First-principles data

We ran PET-MAD-S 1.6 (machine-learned potential) on HfTiIr2Si4 [Pm] (-3% uniaxial strain along [010]) and found that its volume per atom is 15 Å³/atom.
When Au3AsSe3 [R3c] is calculated with SevenNet-l3i5+D3(BJ) (machine-learned potential), the min. optical phonon freq. at Γ (imag. as negative) is 24.22 cm⁻¹.
We ran PET-MAD-S 1.6 (machine-learned potential) on Ti2ZrN3 [P2/m] (remark: without LO-TO splitting) and found that its ω_max(Γ) is 585 cm⁻¹.
When HfCr2N3 [I4/mmm, tetragonal] is calculated with MACE-MPA-0 (machine-learned potential), the min. optical phonon freq. at Γ (imag. as negative) is 83.20 cm⁻¹.
We ran DFT (PBEsol) on Y2RuFeSi2 [P-4m2, tetragonal] and found that its E_form is -0.8 eV/atom.
When anti-CdI2-type Ag2O (+4.5% isotropic strain within the (0001) plane) is calculated with PET-MAD-S 1.6 (machine-learned potential), the strain energy E_s is 12.90 meV atom⁻¹ and the mean in-plane stress σ_∥ (positive = tensile) is 2.928 GPa.
When 1T-HfS2 [P-3m1] (-0.5% biaxial strain in the (0001) plane) is calculated with GW (G₀W₀@PBE), the calculated electronic band gap is 1.8 eV. In the lab, unstrained HfS2 (P-3m1) shows a band gap of 2.0 eV (indirect).
We ran MACE-MPA-0 (machine-learned potential) on YNiO3 [R-3c, rhombohedral] and found that its volume per atom is 11 Å³/atom.
When Ge4SSe3 [Pm, monoclinic] is calculated with HSE06 hybrid DFT, the calculated direct gap E_g,dir is 1.585 eV.
When SiSe2 [P3_121, trigonal] (+1% isotropic strain within the (0001) plane) is calculated with PET-OMat-S+D3(BJ) (machine-learned potential) (remark: without LO-TO splitting), the ω_max(Γ) is 429 cm⁻¹. In the lab, unstrained SiSe2 (bulk chain structure of edge-sharing tetrahedra, Ibam) shows a highest zone-centre phonon of 515 cm⁻¹ (Raman).
When LiBe2SiGe [P4/nmm, tetragonal] is calculated with DFT (PBE), the volume per atom is 14 Å³/atom.
We ran PET-OMat-S (machine-learned potential) on SbAlPAs [P3m1, trigonal] and found that its E_form is -0.1 eV/atom.
When ZrSi2GeO8 [P-1, triclinic] is calculated with DFT (PBEsol), the min. optical phonon freq. at Γ (imag. as negative) is -97.58 cm⁻¹, the orientationally averaged electronic relative permittivity ε_r,∞ is 4.361 and the direction-averaged n(0) is 2.088.
We ran DFT (PBE) on Tl2MnCoBr6 [P-3m1, trigonal] (+0.75% isotropic strain within the (0001) plane) (remark: doubtful) and found that its spin polarisation near the Fermi level is -63.61 %.
We ran optB86b-vdW on GeSi5C6 [P3m1, trigonal] and found that its conduction-band effective mass is 0.45 m_e.
When Sc5Al2N7 [R-3m, rhombohedral] (+2% strain along the [0001] axis, no transverse cell relaxation) is calculated with DFT (PBE), the hole conductivity effective mass (directional harmonic mean) is 0.420 m_e, the strain energy E_s is 5.789 meV atom⁻¹ and the uniaxial stress (tension positive) is 8.911 GPa.
We ran MACE-MPA-0 (machine-learned potential) on ErNbO4 [I-4m2, tetragonal] (remark: without LO-TO splitting) and found that its ω_max(Γ) is 643 cm⁻¹.
When ScAlAs2 [P3m1, trigonal] is calculated with PET-OMat-S (machine-learned potential), the G_Hill is 12.86 GPa, the E_VRH is 35.89 GPa, the elastic modulus C11 is 79.72 GPa, the elastic modulus C12 is 40.14 GPa, the elastic modulus C13 is 46.29 GPa and the elastic modulus C33 is 96.20 GPa.
We ran DFT (PBEsol) on Cs6AuCuO2 [P-6m2] (+1% biaxial strain in the (0001) plane, other dimensions held) and found that its calculated electronic band gap is 1.5 eV.
We ran DFT (PBEsol) on MnFePd6 [P4/mmm] (-0.75% biaxial strain in the (001) plane) and found that its lattice parameter a is 5.385 Å, its unit cell dimension c is 3.874 Å, its ρ_calc is 11.07 g/cm3, its mean distance to the closest neighbouring atom is 2.682 Å, its minimum first-shell distance around Mn is 2.693 Å and its longest Mn bond length in the first coordination shell is 2.727 Å.
We ran BLYP on In7AlN6Sb2 [Pm, monoclinic] and found that its calculated electronic band gap is 0.0 eV.
When TiPtS4 [P2/m] is calculated with PBE+D3(BJ), the G_Hill is 28.91 GPa, the E_VRH is 71.33 GPa and the Hill-averaged Poisson ratio is 0.234.
We ran MS2 on BPO4 [C2, monoclinic] (remark: doubtful: it includes the strain energy of another functional's geometry) and found that its total-energy difference E − E(ordered P3121) is 235.1 meV atom⁻¹.
When BaSnHfTiO6 [F-43m, cubic] is calculated with DFT (PBE), the hole conductivity effective mass (directional harmonic mean) is 0.865 m_e.
We ran DFT (PBEsol) on FeCo3 [Pmm2, orthorhombic] and found that its longest Co bond length in the first coordination shell is 2.483 Å.
We ran LAK on Al2O3 [R3m, rhombohedral] (remark: doubtful: it includes the strain energy of another functional's geometry) and found that its relative energy vs. the Pna21 polymorph is 82.72 meV atom⁻¹.
When Sn2Si3 [Cm] is calculated with DFT (PBEsol), the min. optical phonon freq. at Γ (imag. as negative) is 58.55 cm⁻¹.
When Cd2Hg2STe3 [Pm, monoclinic] (+2.4% biaxial strain parallel to (100), zero out-of-plane strain) is calculated with PBE+D3(BJ), the strain energy E_s is 9.445 meV atom⁻¹ and the mean in-plane stress σ_∥ (positive = tensile) is 1.944 GPa.
We ran HSE06 hybrid DFT on Ba2CeTiO6 [P4/mmm, tetragonal] and found that its calculated electronic band gap is 3.9 eV.
When Bi2Te2S [R-3m] (+3.6% biaxial strain in the (0001) plane) is calculated with PBEsol+D3(BJ), the calculated electronic band gap is 0.0 eV. When unstrained Bi2Te2S (R-3m) is measured, the band gap is 0.22 eV (polycrystal, from the Seebeck coefficient against temperature).
When KNa4CuSb2 [R-3m, rhombohedral] is calculated with HSE03, the calculated direct gap E_g,dir is 1.510 eV.
We ran vdW-DF-cx on 1T-PtSe2 [P-3m1, trigonal] (-1% isotropic strain within the (0001) plane) (remark: without LO-TO splitting) and found that its ω_max(Γ) is 225 cm⁻¹.